Simulation summary

Compound & Space group & Case & Method & Remark & Result & measured \\
\hline
CaMg$_{2}$PBi & P3m1 & - & PBEsol & - & hole effective mass (harmonic mean over directions) 0.202 mₑ & - \\
YAlN$_{2}$ & P4/mmm & - & PBE & - & hole effective mass (harmonic mean over directions) 0.178 mₑ; Hill shear modulus 130.7 GPa; VRH Young's modulus 313.1 GPa; elastic stiffness c11 353.7 GPa; elastic stiffness c12 60.66 GPa & - \\
Ge3Si3N8 & Pm & -2.25% uniaxial strain along [010] & GLLB-SC & doubtful & hole effective mass (harmonic mean over directions) 7.075 mₑ & - \\
CaMg$_{2}$Bi$_{2}$ & P-3m1 & under uniaxial strain of +1.5% in the [0001] direction & PBEsol & - & hole effective mass (harmonic mean over directions) 0.119 mₑ; strain energy per atom 0.975 meV atom⁻¹; uniaxial tensile stress (negative in compression) 0.791 GPa & unstrained CaMg2Bi2 (P-3m1): hole mass = 0.46 m_e (single crystal, density-of-states mass from room-temperature Seebeck and Hall data) \\
KLaSn2O6 & Amm2 & +2% biaxial strain in the (010) plane & PBEsol & doubtful & hole effective mass (harmonic mean over directions) 1.905 mₑ & - \\
MgCd2ZnS4 & Pm & - & LDA & - & hole effective mass (harmonic mean over directions) 0.433 mₑ & - \\
ordered BaZr$_{0.5}$Ti$_{0.5}$O$_{3}$ & Pmm2 & under biaxial strain of -3% in the (001) plane & PBEsol & doubtful & hole effective mass (harmonic mean over directions) 1.317 mₑ; strain energy per atom 26.94 meV atom⁻¹ & - \\
Y$_{2}$TaAsO$_{8}$ & Cm & - & r2SCAN & doubtful & hole effective mass (harmonic mean over directions) 3.129 mₑ & - \\
SnO & - & sheet, -3% uniaxial strain along a shortest lattice vector & r2SCAN & - & hole effective mass (harmonic mean over directions) 2.920 mₑ; strain energy per atom 0.016 meV atom⁻¹; uniaxial stress (tension positive) -0.055 N/m & - \\
CrMoO6 & Amm2 & at 6 GPa & r2SCAN & doubtful & hole effective mass (harmonic mean over directions) 1.439 mₑ & - \\
ordered Mg$_{0.5}$Zn$_{0.5}$O & P3m1 & under biaxial strain of -2.4% in the (0001) plane & PBEsol & - & hole effective mass (harmonic mean over directions) 0.807 mₑ; strain energy per atom 11.43 meV atom⁻¹; mean in-plane stress (negative in compression) -6.328 GPa & - \\
ordered WSe$_{0.5}$Te$_{1.5}$ & P-6m2 & ordering with P3m1 symmetry, 0% of pairs unlike & LDA & - & hole effective mass (harmonic mean over directions) 0.509 mₑ & - \\